Q: What does r2SCANh give for orthorhombic Cs2Hf2Ge3Ta2O16 (Cmm2, no. 35)?
A: The volume is 22.1 Å³ per atom.

Q: What does r²SCAN give for monoclinic SnB12Cl12 (Cm, no. 8)?
A: The volume is 21.3 Å³ per atom.

Task: estimate the r²SCAN result for cubic Nb3N4 (I-43m, no. 217).
Answer: volume 11.7 Å³ per atom

Q: What does r²SCAN give for Mo2B (I4/m)?
A: The volume is 12.2 Å³ per atom.
When Mo2B (I4/mcm) is measured, the volume is 12.15 Å³/atom (diffraction).

Q: What does r²SCAN give for cubic Be7Cr (Fm-3m, no. 225)?
A: The volume is 8.6 Å³ per atom.

Task: estimate the r2SCAN+rVV10 result for triclinic LaTl2SbS4 (P1, no. 1) (no spin).
Answer: volume 26.1 Å³ per atom

Task: estimate the HSE result for α-W2La2O9.
Answer: volume 13.6 Å³ per atom
Experimentally, it has a volume of 13.37 Å³/atom (293 K, diffraction).

Task: estimate the r2SCAN+U result for monoclinic PtCu2Y2Sr2BaO10 (Cm, no. 8).
Answer: volume 13.8 Å³ per atom

Task: estimate the HSE result for rhombohedral Cd3Cu6Sb4S12 (R3, no. 146).
Answer: volume 22.1 Å³ per atom

Q: What does r2SCAN+U give for Bi2NiO4 (P4/ncc)?
A: The volume is 14.6 Å³ per atom.

Task: estimate the r2SCAN+rVV10 result for trigonal Si8BC8P (P3m1, no. 156).
Answer: volume 10.5 Å³ per atom

Task: estimate the r2SCAN+rVV10 result for W3MoTe8 (P63/mmc).
Answer: volume 25.7 Å³ per atom

Q: What does r2SCANh give for Cs2MgCdAu2Te4 (C222)?
A: The volume is 37.0 Å³ per atom.

Task: estimate the r²SCAN result for filled skutterudite CeFe4P12 (Im-3).
Answer: volume 13.8 Å³ per atom

Q: What does r2SCAN+rVV10 give for Cu3Cd6In3Sn2S14 (P1)?
A: The volume is 23.8 Å³ per atom.

Task: estimate the r²SCAN result for TaFeRuIn (F-43m).
Answer: volume 15.5 Å³ per atom

Task: estimate the r2SCAN+U result for tetragonal CuK3O3 (P42/mnm, no. 136).
Answer: volume 17.4 Å³ per atom

Q: What does r²SCAN give for triclinic Li2Ba3ZrP4O16 (P-1, no. 2)?
A: The volume is 14.6 Å³ per atom.

Q: What does r2SCAN+U give for orthorhombic tungsten dioxide?
A: The volume is 10.9 Å³ per atom.
As measured, WO2 (P21/c) has a volume of 11.09 Å³/atom (diffraction).

Q: What does r2SCAN+U give for rhombohedral Mo2NaKO4 (R-3m, no. 166)?
A: The volume is 12.7 Å³ per atom.

Q: What does r²SCAN give for rhombohedral InZnMg3AsSe4 (R3m, no. 160)?
A: The volume is 26.1 Å³ per atom.

Q: What does r2SCAN+U give for AlTiBO5 (P-1)?
A: The volume is 8.9 Å³ per atom.

Task: estimate the r2SCANh result for La2GaN3 (Pnma) (no spin).
Answer: volume 15.2 Å³ per atom

Q: What does r2SCAN+rVV10 give for tetragonal Cd2GeTe4 (I-4, no. 82)?
A: The volume is 32.8 Å³ per atom.

Q: What does r²SCAN give for triclinic Mn3Te (P-1, no. 2)?
A: The volume is 18.9 Å³ per atom.

Task: estimate the r2SCAN+rVV10 result for Sr14Ge11N6 (Pmn21).
Answer: volume 24.1 Å³ per atom

Q: What does r²SCAN give for CoZn3 (P63/mmc)?
A: The volume is 12.8 Å³ per atom.

Task: estimate the r²SCAN result for K3Y2ScS6 (C2/m).
Answer: volume 24.9 Å³ per atom

Q: What does r²SCAN give for hexagonal In2HgSe2 (P-6m2, no. 187)?
A: The volume is 32.4 Å³ per atom.

Task: estimate the r²SCAN result for cubic AlPt4Ti4Ge3 (P-43m, no. 215).
Answer: volume 17.6 Å³ per atom

Q: What does r²SCAN give for tetragonal PdZr2Hf (P4/nmm, no. 129)?
A: The volume is 20.5 Å³ per atom.

Task: estimate the r²SCAN result for orthorhombic SnHfO4 (Pmmm, no. 47).
Answer: volume 12.3 Å³ per atom